With rev-vdW-DF2, we obtain for MgTiO$_{3}$ (space group P4mm, tetragonal) an atomic volume of 12.5 Å³/atom. In experiments on MgTiO3 (R-3), the volume is 10.26 Å³/atom (diffraction). With r²SCAN+D3(BJ), we obtain for HfSnS$_{3}$Se (space group Cm, monoclinic) an atomic volume of 23.7 Å³/atom. With DFT (PBEsol), we obtain for In$_{2}$Al$_{4}$As$_{5}$Sb (space group P3m1, trigonal) (+1% (0001) biaxial strain) an atomic volume of 26.0 Å³/atom. Calculations on LaNi$_{2}$Al$_{5}$ (space group Immm, orthorhombic) with DFT (PBEsol) yield an atomic volume of 16.8 Å³/atom. Calculations on Ag2O (space group R-3m) (+1.2% biaxial strain in the (0001) plane) with DFT (PBEsol) yield an atomic volume of 13.8 Å³/atom. In the lab, unstrained Ag2O (Pn-3m) shows a volume of 17.50 Å³/atom (diffraction). With DFT (PBEsol), we obtain for trigonal AlHfN<sub>3</sub>Nb (space group P3m1, #156) an atomic volume of 10.2 Å³/atom. Calculations on UCo$_{4}$Sn (space group F$\bar{4}$3m, cubic) (+1.5% [111] uniaxial strain) with DFT (r2SCAN) yield an atomic volume of 13.7 Å³/atom. With DFT (PBEsol), we obtain for Cd$_{3}$HgS$_{4}$ (space group Amm2, orthorhombic) (+0.75% (010) biaxial strain) an atomic volume of 26.4 Å³/atom. Calculations on Co4CuIn3 (space group P4/mmm) with DFT (PBEsol) yield an atomic volume of 13.7 Å³/atom. Calculations on SiGe (space group P-6m2) with DFT (r2SCAN) yield an atomic volume of 21.3 Å³/atom. With DFT (r2SCAN), we obtain for Hf$_{4}$CoNi$_{3}$Ge$_{4}$ (space group I$\bar{4}$2m, tetragonal) an atomic volume of 15.2 Å³/atom. With hybrid DFT (HSE06), we obtain for Ba$_{4}$Hf$_{3}$O$_{10}$ (space group I4/mmm, tetragonal) an atomic volume of 15.3 Å³/atom.